Calculated properties

Q: What does GGA-PBEsol give for K3Nb2O9Ta (Cmmm) (under biaxial strain of +1.6% in the (001) plane, other dimensions fixed)?
A: The mean distance to the nearest neighbour is 2.175 Å, the shortest distance from Nb to its first shell of neighbours is 1.994 Å and the longest distance from Nb to its first shell of neighbours is 2.027 Å.

Task: estimate the LAK result for AuLi2Sb (F-43m).
Answer: volume 18.4 Å³/atom
Experiment gives it a volume of 16.71 Å³/atom (diffraction).

Task: estimate the GGA-PBE result for a free-standing 2D crystal of BrO3 (remark: doubtful).
Answer: mean distance to the nearest neighbour 1.708 Å

Q: What does rev-vdW-DF2 give for SnGe4STe4 (R3m) (+0.8% biaxial strain in the (0001) plane)?
A: The volume is 27.3 Å³/atom.

Task: estimate the DFT-LDA result for HgH2 (P42/mnm).
Answer: density 8.361 g/cm³, mean distance to the nearest neighbour 1.684 Å, lattice constant a 4.997 Å, lattice constant c 3.223 Å and mean distance from the Hg site to its 6 nearest neighbours 2.197 Å

Task: estimate the GGA-PBE result for Cd3Pt3Zn2 (Pmm2).
Answer: density of states within about 0.2 eV of the Fermi level 0.396 states/eV per atom

Task: estimate the r²SCAN result for O8Ti3Zr (P2) (-0.8% axial strain in the [001] direction).
Answer: hole mass (harmonic mean over directions) 2.189 m_e, energy relative to the unstrained cell 0.549 meV/atom and uniaxial stress, positive in tension -2.034 GPa

Q: What does PBE+U give for C18Eu2Sr (P4/mmm)?
A: The formation energy is 1.67 eV/atom.

Task: estimate the r²SCAN result for AsGa2N (P3m1) (using the Ga2NP cell parameters).
Answer: mean distance to the nearest neighbour 2.079 Å and mean distance from the As site to its 4 nearest neighbours 2.307 Å

Q: What does PET-OMat-S (machine-learned potential) give for F2HLi (R-3m) (+1% isotropic strain within the (0001) plane)?
A: The volume is 8.9 Å³/atom.

Q: What does rev-vdW-DF2 give for SSeTe2W2 (P3m1)?
A: The volume is 22.2 Å³/atom.

Q: What does r²SCAN give for In2Ga3As5 (R3m)?
A: The volume is 25.1 Å³/atom.

Task: estimate the DFT-LDA result for Al4S2SeTe (Fmm2).
Answer: density of states within about 0.2 eV of the Fermi level 0.098 states/eV per atom

Task: estimate the GGA-PBE result for a free-standing 2D crystal of MoS4W.
Answer: lattice constant a 3.186 Å, lattice constant b 5.519 Å, mean distance to the nearest neighbour 2.414 Å, height between the outermost atoms 3.133 Å, shortest distance from W to its first shell of neighbours 2.411 Å and longest distance from W to its first shell of neighbours 2.418 Å

Q: What does r²SCAN give for Sb2Ta3Zr3 (Pmm2) (using the Ta3Nb3Sb2 cell parameters)?
A: The density of states within about 0.2 eV of the Fermi level is 1.063 states/eV per atom.

Task: estimate the GGA-PBE result for Hf2CN (P4/mmm).
Answer: lattice constant a 3.247 Å, lattice constant c 4.589 Å, density 13.15 g/cm³, mean distance to the nearest neighbour 2.295 Å, shortest distance from C to its first shell of neighbours 2.295 Å and longest distance from C to its first shell of neighbours 2.296 Å

Q: What does r²SCAN give for InN4Y3 (R-3m) (+1.2% isotropic strain within the (0001) plane)?
A: The theoretical band gap is 1.37 eV.

Task: estimate the GGA-PBEsol result for SnGe (P3m1).
Answer: density of states within about 0.4 eV of the Fermi level 0.161 states/eV per atom

Task: estimate the GGA-PBE result for Ag3Al2Cu3 (R-3m) (remark: doubtful: it includes the strain energy of another functional's geometry).
Answer: formation energy -0.04 eV/atom

Task: estimate the GGA-PBEsol result for HfMoN2 (P-3m1) (-1.5% biaxial strain in the (0001) plane).
Answer: density of states within about 0.2 eV of the Fermi level 0.249 states/eV per atom and mean Fermi velocity 3.962 10⁵ m/s

Task: estimate the PET-OMAD-S+D3(BJ) (machine-learned potential) result for In2SSe (P2_1/m).
Answer: formation energy -0.54 eV/atom

Task: estimate the DFT-LDA result for GeSi3C4 (Pmm2) (at 2 GPa).
Answer: density of states within about 0.2 eV of the Fermi level 0.180 states/eV per atom

Q: What does GGA-PBEsol give for Cu3Ir (Cmmm) (P = 4 GPa)?
A: The volume is 12.3 Å³/atom.

Q: What does GGA-PBEsol give for CoRuSi2 (P4mm)?
A: The volume is 12.0 Å³/atom.